Computed values

formula	space group	system	experimental value	method	remark	total magnetic moment per atom [μ_B/atom]
NaTbO2	I41/amd	-	-	LDA	-	1.50
O6 Pb2 Ru1 Ta1	P4/mmm, #123	-	-	OFR2	-	0.10
trirutile Ta<sub>2</sub>VO<sub>6</sub>	-	+1% (001) biaxial strain	-	LDA	not the ground state	0.33
Fe2Co3	P3m1	-1% uniaxial strain along [0001]	-	TASK	-	2.19
Al1 Co1 U1	P-62m, #189	-	-	PBEsol	-	0.32
I1 N1 U1	-	nanosheet	-	r2SCAN	-	0.67
VCo4Ga3	I4/mmm	-	-	r²SCAN+SOC	-	0.31
B6 Pu1	P4/mmm, #123	-	-	r2SCAN	-	0.00
Ba3 Ge4 Ni2 O14	C2, #5	-	-	PBE+U	-	0.09
Fe5 Pd4 Pt1	Cmmm, #65	-	-	SCAN+rVV10	-	1.74
Ir1 Mn1 O4	P2/m, #10	-2% (100) biaxial strain	-	rVV10	-	0.37
Fe5 Ge1	P-3m1, #164	lattice fixed to that of Fe<sub>5</sub>Sn	-	PBEsol	-	1.91
Mn1 Pd10	C2/m, #12	-	-	WC	-	0.47
Bi1 Ce1 Te1	P4/nmm, #129	-4.5% (100) biaxial strain	-	r2SCAN	doubtful: the cells may be in different spin or electronic states, so their differences needn't come from the stated change	0.26
Co4 Fe1 Pt1	P6/mmm, #191	-	-	PBEsol	-	1.62
Ag2 Cr1 Pd9	P4/mmm, #123	antiferromagnetic order between adjacent (100) planes	-	MVS	doubtful	0.00
Ge1 Hf1 Ir1 Mn1	F-43m, #216	lattice fixed to that of TiMnIrGe	-	r2SCAN	-	0.00
Bi1 O3 V1	Pm-3m, #221	-	-	LDA	not the ground state	0.00
Pt2 S6 V1	R-3, #148	antiferromagnetic order between adjacent (10-11) planes	-	r²SCAN+rVV10	-	0.00
Al2 Fe3 Mn1	Cmmm, #65	at p = 4 GPa	-	vdW-DF2	-	0.24
Mn1 Pt3	P4/mmm, #123	-	Mn1 Pt3 (Pm-3m): net moment 1.01 μB/atom (give or take 0.08, on a bulk sample)	r2SCAN	-	0.00
UPdSn	P63/mmc	-	-	HSE06	-	1.03
TiVO4	I-4m2	+1.5% biaxial strain in the (001) plane	-	r2SCAN	-	0.17
Cd2 Ni1 O3	P-3m1, #164	-	-	HSE06	-	0.33